Calculated properties

Crystal; Symmetry; Functional; Result; expt.
rhombohedral V₂CAl; R-3m, No. 166; hybrid DFT (HSE06); formation energy per atom -0.54 eV/atom; V2CAl (P63/mmc): formation enthalpy = -188 kJ/mol, or -0.488 eV per atom (give or take 0.037, at 298 K, from a reaction's equilibrium temperature)
cubic Hf-Pt compound HfPt₇; Fm-3m, No. 225; DFT (PBEsol); theoretical band gap E_g 0.00 eV; -